Computed values

Sr3Zr2O7 in #139 by HSE06 => calculated least direct gap 5.03 eV, calculated band gap with spin-orbit coupling 4.75 eV
LaWN3 (lanthanum tungsten nitride) in #161 by HSE06 => static dielectric constant 72.8
Zn2SiTe4 in I-42m by r2SCAN (remark: no self-trapped carrier was found) => hole self-trapping energy 0.00 eV
NaIrSe2 in #166 by HSE06 => calculated band gap 1.76 eV
LaMn2Si2 in I4/mmm by r2SCAN => magnetic moment 0.00 μB/atom [experiment: net moment 0.688 μB/atom (give or take 0.08, the ferromagnetic component of a canted order, at 3 K, by neutron diffraction, on a powder)]
CsTlF4 in #57, Tl-site Co by the study of a defect (r2SCAN, along one configuration coordinate) => width of the defect's emission band at half its height, at 300 K 0.59 eV, defect's Huang-Rhys factor 17.5
TaNi9Ge2 in #123, (1 1 3) face by RPBE => adsorption energy of H by RPBE -0.74 eV, adsorption energy of O by RPBE -0.94 eV, adsorption energy of H less that of O by RPBE 0.21 eV
Cu16Mg8Ge7IrTe32 in #5 by r2SCAN+rVV10 => density 5.58 g/cm³, energy above competing phases 76 meV/atom, cohesive energy 3.36 eV/atom, states at Fermi level 0.00 per eV per atom
La4TeS3 in R-3m by r2SCAN => shear modulus 39 GPa, Young's modulus 99 GPa
BaCu4As2 in #166 by PBEsol => magnetic moment 0.00 μB/atom
Li4MgHg in #164, (10-13) face by r2SCAN => work function 3.04 eV
Mn3Fe3Ga2 in #115 by r2SCAN => volume 13.1 Å³/atom